DFT results

| Formula | Space group | Theory | Result | experimental value |
|---|---|---|---|---|
| CeThPoO6 | Cm, no. 8 | HSE06 hybrid DFT | calculated direct gap Eg^dir 2.97 eV | - |
| TlIn3Br4 | Pmm2 | HSE06 hybrid DFT | calculated direct gap Eg^dir 1.86 eV | - |
| half-Heusler LiMgP | F-43m | r2SCAN+rVV10 | calculated direct gap Eg^dir 3.13 eV | - |
| Ag2SeO3 | P31m | HSE06 hybrid DFT | calculated direct gap Eg^dir 2.74 eV | - |
| In2Te3Se2 | C2/m, no. 12 | HSE06 hybrid DFT | calculated direct gap Eg^dir 1.34 eV | - |
| Na2ZnSnSe4 | I-4, no. 82 | HSE06 hybrid DFT | calculated direct gap Eg^dir 2.34 eV | - |
| CuGaS2 | Cm, no. 8 | HSE06 hybrid DFT | calculated direct gap Eg^dir 1.60 eV; theoretical density 4.31 g cm⁻³; energy above the convex hull of competing phases 29 meV atom⁻¹ | CuGaS2 (chalcopyrite, I-42d): density = 4.35 g/cm³; CuGaS2 (I-42d): band gap = 2.5 eV (10 K, free-exciton photoluminescence) |
| ZnIr2S4 | Fd-3m, no. 227 | HSE06 hybrid DFT | calculated direct gap Eg^dir 2.13 eV | - |
| BaMg2(AsO4)2 | R-3, no. 148 | HSE06 hybrid DFT | calculated direct gap Eg^dir 5.76 eV | - |
| LaBeBO4 | I-4, no. 82 | HSE06 hybrid DFT | calculated direct gap Eg^dir 6.92 eV | - |
| wurtzite CdS | - | optB86b-vdW | calculated direct gap Eg^dir 1.07 eV | band gap = 2.42 eV (bulk) |
| Hg2I3Cl | C2 | HSE06+D3 | calculated direct gap Eg^dir 2.28 eV; theoretical density 6.34 g cm⁻³; energy above the convex hull of competing phases 23 meV atom⁻¹ | - |
| NaLiSi2C4 | P3m1 | r2SCAN meta-GGA | calculated direct gap Eg^dir 1.72 eV | - |
| Na2HfF6 | P-31m, no. 162 | PBE0 | calculated direct gap Eg^dir 10.39 eV; theoretical density 4.42 g cm⁻³ | - |
| Mg2TaN3 | Cc | HSE06 hybrid DFT | calculated direct gap Eg^dir 2.56 eV; calculated band-gap energy (incl. SOC) 2.18 eV | - |
| K2Li3InO4 | P21/c | HSE06 hybrid DFT | calculated direct gap Eg^dir 4.16 eV | - |